* Sr2ZrSnO6 in C2/m: PBEsol average electron effective mass 0.51 m_e
* CeCoSi3 in Fmm2: r2SCAN mean atomic volume 15.9 Å^3/atom
* ZnCrF6 in R-3, -2.4% strain applied along the [0001] axis: r2SCAN mean atomic volume 12.0 Å^3/atom
* Si7C in Amm2, +1.12% shear strain between [100] and [001]: MACE-MPA-0 (machine-learned potential) lowest optical phonon frequency at Γ (imaginary shown as negative) 103.8 cm^-1
* Rh2AgIn3 in P4/mmm: PBEsol ΔE_f -0.27 eV per atom
* Ta3NbCo4Ge4 in P-43m, +0.5% strain applied along the [110] axis: HSE12 lowest optical phonon frequency at Γ (imaginary shown as negative) 119.9 cm^-1
* YCuZn4 in R3m: r2SCAN lowest optical phonon frequency at Γ (imaginary shown as negative) 74.05 cm^-1
* hexagonal Be3N2: MACE-MPA-0 (machine-learned potential) ΔE_f -1.09 eV per atom [lab value: formation enthalpy = -136.5 kcal/mol (β, hexagonal, 298 K)]
* 3R-NbS2, biaxial ε_∥ = -1%, (0001) plane: HSE06+D3(BJ) (remark: without LO-TO splitting) highest optical phonon frequency at Γ 413 cm^-1 [lab value: unstrained NbS2 (3-layer polytype, R3m): highest zone-centre phonon = 450 cm⁻¹ (Raman spectroscopy)]
* Sc4PS3 in Pm-3m: LAK density of states N(E) averaged over approximately E_F ± 0.4 eV 0.434 states/eV per atom
* rock-salt BaO: EV93 average electronic part of the relative permittivity 4.013, mean long-wavelength refractive index 2.003, signed birefringence (n_ε − n_ω) 0.000 [lab value: electronic permittivity = 3.83, refractive index = 1.98 (at 589 nm, made by fusion)]
* Hf2Te2SeS7 in P1: r2SCAN+D3(BJ) ΔE_f -0.92 eV per atom
* LiAuO2 in C2/m: SevenNet-l3i5+D3(BJ) (machine-learned potential) ΔE_f -0.85 eV per atom
* CoPtB2 in Amm2: r2SCAN ΔE_f -0.04 eV per atom
* VPb2I6 in C2/m: r2SCAN+rVV10 mean atomic volume 39.6 Å^3/atom
* BaSrS2O8 in R-3: PBEsol computed bandgap 5.94 eV